| formula | symmetry | system | theory | remark | result | observed |
|---|---|---|---|---|---|---|
| AuPd$_{3}$ | Cmmm, #65 | - | r2SCAN | - | atomic volume 16 Å³ per atom | - |
| Si3GeO8 | I-42m | - | TASK | - | electron effective mass 0.60 m0 | - |
| In$_{2}$Ba$_{3}$O$_{6}$ | I4/mmm, #139 | -0.8% (001) biaxial strain | SCAN | - | atomic volume 17 Å³ per atom | unstrained In2Ba3O6 (I4/mmm): volume = 17.29 Å³/atom (diffraction) |
| C$_{2}$CuN$_{2}$Se$_{2}$ | C2/m, #12 | under an applied pressure of 1 GPa | LDA | doubtful | electronic density of states near the Fermi level (within about 0.2 eV) 0.323 states/eV per atom; largest local magnetic moment (spin contribution) 0.000 μB | - |
| Ga$_{2}$PAs | P4/mmm, #123 | in the In$_{2}$PAs lattice | PBEsol | - | Fermi velocity averaged over the Fermi surface 6.712 10⁵ m/s | - |
| HgCaGe | P6$_{3}$/mmc, #194 | - | PBEsol | - | electronic density of states near the Fermi level (within about 0.2 eV) 0.158 states/eV per atom; modulus of rigidity (Hill average) 32.68 GPa; Hill Young's modulus E$_{H}$ 83.95 GPa; c$_{11}$ 135.4 GPa; c$_{12}$ 62.05 GPa; c$_{13}$ 47.77 GPa | - |
| Rh8Fe | I4/mmm | at 4 GPa | PBEsol | - | magnetization M 0.2 μ_B/atom | - |
| Co$_{5}$WNb$_{2}$ | Imm2, #44 | - | MACE-MPA-0 (machine-learned potential) | - | modulus of rigidity (Hill average) 80.38 GPa; Hill Young's modulus E$_{H}$ 214.6 GPa; Poisson's ratio (Voigt–Reuss–Hill average) 0.335; longitudinal sound velocity v$_{l}$ (polycrystalline) 5.530 km s⁻¹; polycrystalline transverse sound velocity 2.755 km s⁻¹; Debye temperature from elastic wave velocities 391.2 K | - |
| C$_{28}$F$_{14}$O$_{6}$ | P2$_{1}$/c, #14 | - | HSE06+D3(BJ) | - | calculated VBM–CBM gap 1.7 eV | - |
| Al$_{4}$InAs$_{4}$Sb | R3m, #160 | +1% (0001) biaxial strain | HSE06 | - | calculated VBM–CBM gap 1.3 eV | - |
| AgY$_{4}$Mg$_{3}$ | P4/mmm, #123 | - | PET-MAD-S 1.6 (machine-learned potential) | - | modulus of rigidity (Hill average) 23.59 GPa; Hill Young's modulus E$_{H}$ 60.28 GPa; c$_{11}$ 63.98 GPa; c$_{12}$ 37.45 GPa; c$_{13}$ 37.39 GPa; c$_{33}$ 55.49 GPa | - |
| Pd$_{5}$Pt$_{4}$ | I4/mmm, #139 | under an applied pressure of 4 GPa | r2SCAN | - | lattice parameter along the a axis 9.913 Å; c-axis length 2.748 Å; ρ 16.14 g/cm^3; mean distance to the closest neighbouring atom 2.701 Å; shortest Pd nearest-neighbour distance 2.701 Å; first-shell Pd bond distance (max.) 2.748 Å | - |